Calculated properties

According to vdW-DF2, Pt3SrSi2 (P6/mmm) (remark: without LO-TO splitting) has a top optical phonon of 293 cm⁻¹.
According to PBEsol+D3(BJ), AgZn (I41/amd) has a density of states within about 0.2 eV of the Fermi level of 0.172 states/eV per atom and a mean Fermi velocity of 12.94 10⁵ m/s.
According to MACE-MPA-0 (machine-learned potential), TiPd2O6 (P-31m) has a volume of 10.8 Å³ per atom.
According to rMGGAC, Ba4PBiO (I4mm) has a hole mass (harmonic mean over directions) of 0.372 m_e.
According to PET-OMat-S (machine-learned potential), PdRhO2 delafossite (-2% uniaxial strain along [11-20]) has a volume of 12.2 Å³ per atom.
According to HSE06, MoTiNb2 (Fm-3m) has a calculated band gap of 0.00 eV.
Experimentally, CaF2 (Fm-3m) has a volume of 13.50 Å³/atom (100 K, diffraction). According to r2SCAN, fluorite CaF2 has a volume of 13.5 Å³ per atom.
At the MACE-MPA-0 (machine-learned potential) level, MoCr2Si (Ama2) shows a shear modulus (Hill average) of 118.7 GPa, a Young's modulus (Hill average) of 305.8 GPa, a highest zone-centre vibration of the computed cell of 309.7 cm⁻¹, an energy of mixing from Mo3Si and Cr3Si in the Pm-3n structure of 74.55 meV/atom, a Poisson's ratio (Hill average) of 0.288 and a longitudinal speed of sound in a polycrystal of 7.288 km/s.
At the HSE06 level, Cd5MgS2Te4 (P3m1) (at 6 GPa) shows a lowest optical phonon at the zone centre (negative if imaginary) of 11.37 cm⁻¹.
At the MACE-MPA-0 (machine-learned potential) level, YAuOSe (Cmme) shows an energy of formation of -1.91 eV per atom.
At the SevenNet-0 (machine-learned potential) level, Mg5Se4Te (R3m) shows a shear modulus (Hill average) of 17.08 GPa, a Young's modulus (Hill average) of 45.23 GPa, an elastic constant C11 of 71.66 GPa, an elastic constant C12 of 31.30 GPa, an elastic constant C13 of 26.61 GPa and an elastic constant C33 of 73.11 GPa.
At the MACE-MPA-0 (machine-learned potential) level, NaAgS (Cmme) shows an energy of formation of -0.63 eV per atom.
At the MACE-MPA-0 (machine-learned potential) level, Cd4S3Se (I4/mmm) shows a volume of 21.6 Å³ per atom.
According to PBEsol, Ir4TaMg3 (P4/mmm) has an energy of formation of -0.49 eV per atom.
At the HSE06 level, ZnAgAu2 (P4/mmm) shows a density of states within about 0.2 eV of the Fermi level of 0.243 states/eV per atom and a mean Fermi velocity of 11.29 10⁵ m/s.
At the PBEsol+SOC level, PbGe2SeTe2 (P3m1) shows a calculated band gap of 0.35 eV.